Calculated properties

When YHg2 in #191 is calculated with DFT-LDA, the mean atomic volume is 22.2 A^3/atom. Measurements on YHg2 (P6/mmm) find a volume of 23.23 Å³/atom (diffraction).